compound  symmetry  experiment  method  remark  energy of formation [eV per atom]
CsFeHfF7  Cmcm, No. 63  -  PBE+U  -  -3.53
c-sodium thioantimonate  -  -  AM05  doubtful: it includes the strain energy of another functional's geometry  -0.72
indium phosphide  P63/mmc, No. 194  InP (F-43m): formation enthalpy -70.2 kJ/mol (give or take 0.023, from red phosphorus, at 298 K, by solution calorimetry in liquid tin)  r²SCAN  -  -0.04
InGaAlSb3  Imm2, No. 44  -  LDA  -  -0.14